Calculated properties

PBEsol predicts that YSc2InAlN5 (space group Imm2) has a calculated smallest valence-to-conduction band gap at the same k-point of 0.850 eV. optB88-vdW gives the (100) surface of SnSi2CGe2 (space group Imm2) (d_slab = 3.6 Å) a calculated smallest valence-to-conduction band gap at the same k-point of 0.939 eV. PBE predicts that the (11-20) surface of NaBiSSe (space group R3m) (6.2 Å film) has a calculated smallest valence-to-conduction band gap at the same k-point of 0.805 eV. r²SCAN predicts that SiC (space group P3m1) has a calculated smallest valence-to-conduction band gap at the same k-point of 2.660 eV. Experiment gives SiC (cubic, F-43m) a smallest direct gap of 6.0 eV (300 K). HSE06@PBE predicts that Ga2InN3 (space group Imm2) has a calculated smallest valence-to-conduction band gap at the same k-point of 1.615 eV. r2SCAN+D3(BJ)-ATM gives the (010) surface of InScYN3 (space group Imm2) (d_slab = 4.7 Å) a calculated smallest valence-to-conduction band gap at the same k-point of 1.972 eV. r2SCAN+D4 gives a 2D sheet of tetradymite-type Sb2SeTe2 (space group R-3m) (2 monolayers) a calculated smallest valence-to-conduction band gap at the same k-point of 0.544 eV. As measured, bulk Sb2SeTe2 (R-3m) has a band gap of 0.34 eV (296 K, optical transmission). PBE+D3(BJ) gives PtSnS4 (space group P2/m) a calculated smallest valence-to-conduction band gap at the same k-point of 1.114 eV. PBE+D3(BJ) gives a 2D sheet of BiSb3Te6 (space group Pm) (2 monolayers) a calculated smallest valence-to-conduction band gap at the same k-point of 0.446 eV. Experimentally, bulk BiSb3Te6 (alloy, R-3m) has a band gap of 0.17 eV (FTIR absorption edge). r²SCAN gives the (110) surface of zincblende SnC (3.6 Å layer with hydrogen surface passivation) a calculated smallest valence-to-conduction band gap at the same k-point of 3.718 eV. PBE+D3 predicts that a 2D sheet of Bi3SbTe6 (space group Pm) (number of layers: 1) has a calculated smallest valence-to-conduction band gap at the same k-point of 1.081 eV. HSE06@PBE predicts that the (11-20) surface of AlGaInAs3 (space group P3m1) (d_slab = 4.1 Å) has a calculated smallest valence-to-conduction band gap at the same k-point of 2.414 eV.